monoclinic ordered In0.4Al0.6P (space group C2), (100)-oriented surface, 8.9 Å thin film; HSE06; ionization potential (IP) 5.01 eV
inverse Heusler Mn2CoSb; r2SCAN (remark: doubtful: the cell may not be fully relaxed); cell length a 6.000 Å [experiment: a = 5.904 Å (polycrystal, powder XRD)]
orthorhombic potassium monophosphide (space group P212121), (100)-oriented surface, 12.0 Å thin film; r2SCAN; ionization potential (IP) 2.44 eV
tetragonal Au1 Bi2 Ca1 (space group P4/nmm), O_i^×, 32-atom host supercell, chemical potentials taken from the elemental phases; BEEF-vdW (remark: doubtful: it includes the strain energy of another functional's geometry); formation enthalpy -1.88 eV
PdAuCu2In4Sn8 (space group C2/m); PET-OMat-S (machine-learned potential); shear modulus (VRH average) 8.65 GPa; Hill Young's modulus E_H 24.48 GPa; Γ-point frequency of the computational cell's topmost phonon branch 181.6 cm^-1; ΔH_mix relative to AuCuIn2Sn4 (P2/m) and PdCuIn2Sn4 (P2/m) -1.282 meV atom⁻¹; Poisson's ratio from the Hill-averaged bulk and shear moduli 0.414; longitudinal sound speed in the polycrystalline material 2.806 km/s
trigonal Ag1 In5 Ni2 Pd2 (space group P3m1), (11-20)-oriented surface, 8.8 Å thin film; optPBE-vdW; E_vac − E_F 4.59 eV
trigonal In6 S1 Se5 (space group P3m1), Cl_S, 1 out of 4; r²SCAN+rVV10 (remark: doubtful: the moment doesn't fit the electron count, so bands are partly filled on this k-mesh); net spin magnetisation per cell 0.556 μB; maximum spin magnetic moment on a single atom 0.054 μB
B19 MoRh (space group Pmma), (100) surface, 8.8 Å film; HSE06; computed energy gap 0.00 eV [experiment: bulk MoRh (phase not stated): band gap 0 eV (a metal, no gap)]
monoclinic Al1 Ga4 N3 P2 (space group C2), (100)-oriented surface, 11.5 Å thin film; HSE06; computed energy gap 1.14 eV
monoclinic S4 Sn1 Te1 (space group C2/m), two-dimensional (2D) nanosheet, 2 monolayers; rVV10; electron affinity 5.48 eV
Nb3In (space group P4/mmm); LDA (remark: doubtful); average band velocity magnitude at E_F 3.124 10⁵ m/s
tetragonal ordered KCaAs0.75P0.25 (space group I4mm); r²SCANh (remark: doubtful: it includes the strain energy of another functional's geometry); ΔH_mix relative to KCaAs (P4/nmm) and KCaP (P4/nmm) 0.639 meV atom⁻¹
Ti2W3C2N3 (space group P3m1), neutral W vacancy (site 2 of 3), 40-atom cell; r2SCAN (remark: doubtful: the cell isn't fully relaxed); density of electronic states g(E) within roughly 0.4 eV on either side of the Fermi level 0.278 states/eV per atom; spin polarization near E_F -1.14 %; net spin magnetisation per cell 4.117 μB; maximum spin magnetic moment on a single atom 0.509 μB
trigonal Cd5 Mg1 S4 Te2 (space group P3m1), V_Te^× (next to 1 Cd and 3 Mg), 36-atom host supercell, chemical potentials taken from the elemental phases; r2SCAN; formation enthalpy 3.02 eV
monoclinic C1 Ge10 Si1 (space group Cm), V_Ge^× (site 8 of 10), 36-atom host supercell, chemical potentials taken from the elemental phases; PBEsol; formation enthalpy 1.33 eV
TiTa2NbC4 (space group P4/mmm), neutral Nb-on-Ta antisite, 32-atom cell; optB88-vdW; density of electronic states g(E) within roughly 0.4 eV on either side of the Fermi level 0.329 states/eV per atom
rhombohedral ordered InP0.375As0.625 (space group R3m), V_As^× (site 5 of 5), periodic cell with 48 atoms; r²SCAN0 (remark: doubtful); computed largest energy gap near the Fermi level 0.242 eV; net spin magnetisation per cell 1 μB
tetragonal Ir2 Ni1 Zr1 (space group P4/mmm), Hf_Zr, with 12.5% hafnium; r2SCAN; cell length a 3.929 Å; unit-cell parameter c 3.806 Å; average nearest-neighbor distance at the 12-coordinate dopant site 2.743 Å; relative variation of the volume per atom -0.123 %
SnGe (space group P63/mmc), (0001) surface, 14.1 Å film, hydrogen-capped; HSEsol; computed minimum direct band gap 0.379 eV
Nb3WMo2 (space group Cm), (010) surface, 6.4 Å film; PBEsol; density of electronic states g(E) within roughly 0.2 eV on either side of the Fermi level 1.126 states/eV per atom
tetragonal anhydrous lithium hydroxide (space group P4/nmm), Li_i^×, 48-atom host supercell, chemical potentials taken from the elemental phases; SevenNet-l3i5+D3(BJ) (machine-learned potential); formation enthalpy -0.58 eV
cubic Br6 K2 V1 (space group Fm-3m), Vac_K^×, periodic cell with 36 atoms; r2SCAN; spin polarization near E_F 81.30 %; net spin magnetisation per cell 3 μB; maximum spin magnetic moment on a single atom 0.965 μB
ScZrS (space group P4/nmm), (100) surface, 5.4 Å film; r2SCAN; average nearest-neighbor distance 2.512 Å; film thickness t from the outermost nuclear positions 3.886 Å; minimum nearest-neighbour distance 2.458 Å
orthorhombic S4 Sn1 V1 (space group Pmn21); LDA; net spin moment 0.12 μ_B/atom